LAK run on beta-Ag8SnSe6 (remark: it relaxed far from the starting structure) finished: unit cell dimension a = 8.272 Å, lattice parameter b = 8.101 Å, lattice parameter c = 11.366 Å; vs experimental value: a = 7.917, b = 7.822, c = 11.045 Å (on the paper's own axes)
revTPSS run on CsCu2I3 in Cmcm finished: unit cell dimension a = 10.522 Å, lattice parameter b = 13.610 Å, lattice parameter c = 5.907 Å; vs experimental value: a = 10.548, b = 13.172, c = 6.097 Å (diffraction, on the paper's own axes)
revPBE+D3 run on Ba3NiTa2O9 in P-3m1 finished: unit cell dimension a = 5.764 Å, lattice parameter c = 7.096 Å; vs experimental value: a = 5.755, c = 7.075 Å (1:2 ordered hexagonal perovskite)
RPBE run on 9R-BaRuO3 in R-3m finished: unit cell dimension a = 5.866 Å, lattice parameter c = 22.109 Å; vs experimental value: a = 5.748, c = 21.578 Å (9-layer polytype, synchrotron X-ray powder diffraction)
r2SCAN+rVV10 run on L21 Ni2NbAl finished: unit cell dimension a = 5.934 Å; vs experimental value: a = 5.976 Å (experimental value quoted from da Rocha et al.)
SCAN run on cubic Laves phase TmPt2 finished: unit cell dimension a = 7.513 Å; vs experimental value: a = 7.556 Å (MgCu2 type (C15))
DFT-r2SCAN run on AlB2-type VB2 in P6/mmm finished: unit cell dimension a = 2.986 Å, lattice parameter c = 3.013 Å; vs experimental value: a = 2.998, c = 3.056 Å (295 K, diffraction)
revPBE run on K3Cr2P3S12 in P21/c (remark: it relaxed far from the starting structure) finished: unit cell dimension a = 10.470 Å, lattice parameter b = 13.322 Å, lattice parameter c = 19.825 Å, lattice angle β = 113.30 deg
r2SCANh run on CuSiO3·H2O in R-3 finished: unit cell dimension a = 14.555 Å, lattice parameter c = 7.736 Å; vs experimental value: a = 14.61, c = 7.8 Å (dioptase (phenacite type), 298 K, X-ray diffraction)
r2SCANh run on CoTiO3 in R-3 finished: unit cell dimension a = 5.049 Å, lattice parameter c = 13.836 Å; vs experimental value: a = 5.068, c = 13.922 Å (ilmenite)
DFT-PBE run on BaNd2Ti3O10 in P21/m finished: unit cell dimension a = 7.770 Å, lattice parameter b = 7.660 Å, lattice parameter c = 14.515 Å, lattice angle β = 97.57 deg
DFT-PBE run on galenobismutite (PbBi2S4) (remark: it relaxed far from the starting structure) finished: unit cell dimension a = 12.403 Å, lattice parameter b = 4.065 Å, lattice parameter c = 14.918 Å; vs experimental value: a = 11.79, b = 14.59, c = 4.1 Å (orthorhombic galenobismutite, Pnam, Pnam setting, X-ray diffraction, on the paper's own axes)
B3LYP run on Ta2AlC MAX phase finished: unit cell dimension a = 3.119 Å, lattice parameter c = 13.845 Å; vs experimental value: a = 3.079, c = 13.854 Å (polycrystal, experiment)
revPBE run on Ag2MoI4O14 in C2/c finished: unit cell dimension a = 13.638 Å, lattice parameter b = 6.212 Å, lattice parameter c = 18.117 Å, lattice angle β = 97.37 deg
DFT (LDA) run on YNi2B2C in I4/mmm finished: unit cell dimension a = 3.474 Å, lattice parameter c = 10.211 Å; vs experimental value: a = 3.533 Å (diffraction)
r2SCAN0 run on V6O13 in C2/m finished: unit cell dimension a = 11.858 Å, lattice parameter b = 3.630 Å, lattice parameter c = 10.112 Å, lattice angle β = 100.92 deg; vs experimental value: a = 11.922, b = 3.68, c = 10.138 Å (on the paper's own axes)